DFT results

Hf3CN2 [No. 71] by revPBE (remark: doubtful: it includes the strain energy of another functional's geometry) -> enthalpy of formation -1.6 eV per atom
PtNiAgCu5 [No. 25] by SevenNet-0 (machine-learned potential) -> enthalpy of formation 0.0 eV per atom
ordered PbZnS0.5Se1.5 [No. 6] by r²SCAN -> enthalpy of formation -0.7 eV per atom
Ca3In2Bi4 [No. 58] by PBEsol -> enthalpy of formation -0.5 eV per atom
Sr2PbSnO6 [No. 225] by PBE -> enthalpy of formation -1.9 eV per atom
CuCrWS4 [P2/m] by r²SCAN (remark: doubtful: it includes the strain energy of another functional's geometry) -> enthalpy of formation -0.6 eV per atom
rutile GeO2 [P42/mnm] by PBEsol (remark: doubtful) -> enthalpy of formation -1.8 eV per atom; vs measured: formation enthalpy = -580.1 kJ/mol (298.15 K)
Fe2CoPt5 [No. 123] by PET-OMat-S (machine-learned potential) -> enthalpy of formation -0.2 eV per atom
SnZn2O3 [No. 186] by PBE -> enthalpy of formation -1.2 eV per atom
PdPtAsI [No. 156] by r²SCAN -> enthalpy of formation -0.1 eV per atom
Hf2Ta2Mo5Cr3 [No. 194] by PBE -> enthalpy of formation -0.1 eV per atom
W3CrP8 [Cm] by PBE -> enthalpy of formation -0.4 eV per atom
AuCu2Br3 [No. 156] by PBE (remark: doubtful: it includes the strain energy of another functional's geometry) -> enthalpy of formation -0.2 eV per atom
CoRu2Si6 [No. 164] by SevenNet-l3i5 (machine-learned potential) -> enthalpy of formation -0.4 eV per atom
Mg2ZrSnO6 [No. 225] by PBEsol -> enthalpy of formation -2.1 eV per atom
ordered Li2CdSi0.5Ge0.5O4 [No. 6] by MACE-MPA-0 (machine-learned potential) -> enthalpy of formation -2.1 eV per atom
CoNi3Si4 [No. 146] by BLYP -> enthalpy of formation -0.2 eV per atom
CoP [P-6m2] by LAK (remark: doubtful: it includes the strain energy of another functional's geometry) -> enthalpy of formation 0.0 eV per atom; vs measured: CoP (Pnma): formation enthalpy = -0.759 eV/atom (298 K)
Ti3WSi8 [Amm2] by PBEsol -> enthalpy of formation -0.4 eV per atom
FeNiCdPb [No. 99] by PBEsol -> enthalpy of formation 0.4 eV per atom
EuPt2Se3 [P41212] by PBE+U -> enthalpy of formation -1.0 eV per atom
ZrMoN2 [No. 187] by LDA (remark: doubtful: it includes the strain energy of another functional's geometry) -> enthalpy of formation -1.3 eV per atom
VSiC2 [P3m1] by PBEsol -> enthalpy of formation 0.0 eV per atom
ordered SnS0.25Se0.5Te0.25 [No. 47] by PET-OMat-S (machine-learned potential) -> enthalpy of formation -0.4 eV per atom